{"compound": "Ti2Rh", "space_group": "I4/mmm", "method": "optB88-vdW", "near-Fermi-level density of states (DOS, window half-width ≈ 0.2 eV) [states/eV per atom]": 0.490, "Fermi-surface average of v_F [10⁵ m/s]": 4.055}
{"compound": "Ni2Te", "space_group": "Cmcm", "system": "(010) biaxial strain, ε_∥ = +1.5%, ε_⊥ = 0", "method": "r²SCAN+rVV10", "near-Fermi-level density of states (DOS, window half-width ≈ 0.2 eV) [states/eV per atom]": 1.084, "E_strain [meV atom⁻¹]": 3.010, "mean biaxial stress (tension positive) [GPa]": 1.619}
{"compound": "ordered Ba0.5Ca0.5AuAg", "space_group": "P-3m1", "system": "P = 4 GPa", "method": "r²SCAN", "near-Fermi-level density of states (DOS, window half-width ≈ 0.2 eV) [states/eV per atom]": 0.285}
{"compound": "SrPdAuAg", "space_group": "I-4m2", "system": "cell parameters taken from CaPdAuAg", "method": "HSE12s", "near-Fermi-level density of states (DOS, window half-width ≈ 0.2 eV) [states/eV per atom]": 0.208, "Fermi-surface average of v_F [10⁵ m/s]": 10.03}
{"compound": "TaNbCTe2", "space_group": "C2/m", "method": "r²SCAN+D3(BJ)", "near-Fermi-level density of states (DOS, window half-width ≈ 0.2 eV) [states/eV per atom]": 0.219}
{"compound": "Ta6C3N", "space_group": "R3", "method": "HSE", "near-Fermi-level density of states (DOS, window half-width ≈ 0.2 eV) [states/eV per atom]": 0.369}
{"compound": "Sn3NbS2Se3", "space_group": "P3m1", "method": "v2-sregTM", "near-Fermi-level density of states (DOS, window half-width ≈ 0.2 eV) [states/eV per atom]": 0.340}
{"compound": "Cu2Sb-type MnAlGe", "space_group": "P4/nmm", "system": "biaxially strained by -2% in the (110) plane", "method": "HSE12", "near-Fermi-level density of states (DOS, window half-width ≈ 0.2 eV) [states/eV per atom]": 0.224, "spin polarisation in the vicinity of the Fermi level [%]": -2.54, "maximum local spin moment [μB]": 3.959, "measured": "unstrained MnAlGe (P4/nmm): ordered moment 1.4 μB (powder, for Mn, neutron diffraction)"}
{"compound": "ZrAuCu4", "space_group": "F-43m", "system": "biaxially strained by +1.6% in the (111) plane", "method": "r²SCAN+SOC", "near-Fermi-level density of states (DOS, window half-width ≈ 0.2 eV) [states/eV per atom]": 0.535, "E_strain [meV atom⁻¹]": 6.303, "mean biaxial stress (tension positive) [GPa]": 4.414}
{"compound": "HfPd6Zn", "space_group": "P4/mmm", "system": "biaxially strained by -0.75% in the (001) plane", "method": "HISS", "near-Fermi-level density of states (DOS, window half-width ≈ 0.2 eV) [states/eV per atom]": 0.341, "E_strain [meV atom⁻¹]": 0.826, "mean biaxial stress (tension positive) [GPa]": -1.199}
{"compound": "ordered Si0.5Ge0.375Sn0.125", "space_group": "P3m1", "method": "DFT-LDA", "near-Fermi-level density of states (DOS, window half-width ≈ 0.2 eV) [states/eV per atom]": 0.093}
{"compound": "Ti2H", "space_group": "C2/m", "method": "HSEsol", "near-Fermi-level density of states (DOS, window half-width ≈ 0.2 eV) [states/eV per atom]": 0.719, "Fermi-surface average of v_F [10⁵ m/s]": 4.820}
{"compound": "Mo4GaGe", "space_group": "P4/mmm", "method": "DFT-LDA", "near-Fermi-level density of states (DOS, window half-width ≈ 0.2 eV) [states/eV per atom]": 0.729}
{"compound": "CaCuMnGe2", "space_group": "I-4m2", "method": "GGA-PBEsol", "near-Fermi-level density of states (DOS, window half-width ≈ 0.2 eV) [states/eV per atom]": 0.561, "spin polarisation in the vicinity of the Fermi level [%]": -6.43, "Hill shear modulus [GPa]": 45.97, "isotropic Young's modulus in the Voigt–Reuss–Hill (VRH) scheme [GPa]": 116.0, "c11 [GPa]": 142.1, "c12 [GPa]": 29.29}
{"compound": "VCu2", "space_group": "Cmcm", "method": "HSE", "near-Fermi-level density of states (DOS, window half-width ≈ 0.2 eV) [states/eV per atom]": 0.442}
{"compound": "IrPd3Al4", "space_group": "P4/mmm", "method": "r²SCAN+SOC", "near-Fermi-level density of states (DOS, window half-width ≈ 0.2 eV) [states/eV per atom]": 0.265}